Simulation summary

Calculations on EuB2O4 [P21/c] with DFT-r2SCAN yield a bulk modulus B of 120 GPa. Calculations on Ta6Ni8Be15 [Fm-3m, #225] with DFT-r2SCAN yield a bulk modulus B of 200 GPa. With DFT-PBEsol, we obtain for Na8Ba3SrMg4(PO4)8 [P-3, #147] a bulk modulus B of 84 GPa. Calculations on Pr3Cu4Sn4 [Immm] with DFT-r2SCAN yield a bulk modulus B of 82 GPa. Calculations on Gd2Ni2O7 [Fd-3m, #227] with DFT-r2SCAN yield a bulk modulus B of 201 GPa. Calculations on CaIr [Pm-3m] with DFT-r2SCAN yield a bulk modulus B of 94 GPa. Calculations on CsAl6O2N5 [I-42m] with r2SCAN+rVV10 yield a bulk modulus B of 53 GPa. Calculations on LiNbO2F2 [P2_1/c, #14] with r2SCAN+rVV10 yield a bulk modulus B of 69 GPa. Calculations on Nb2VC2 [C2/m, #12] with DFT-r2SCAN yield a bulk modulus B of 235 GPa. Calculations on Ni2ZrSi [P6_3/mmc, #194] with DFT-r2SCAN yield a bulk modulus B of 187 GPa. Calculations on pyrochlore Y2Hf2O7 [Fd-3m] with DFT-r2SCAN yield a bulk modulus B of 182 GPa. With DFT-r2SCAN, we obtain for fergusonite gadolinium niobate a bulk modulus B of 144 GPa. As measured, GdNbO4 (C2/c) has a bulk modulus of 164 GPa (powder, high-pressure X-ray diffraction).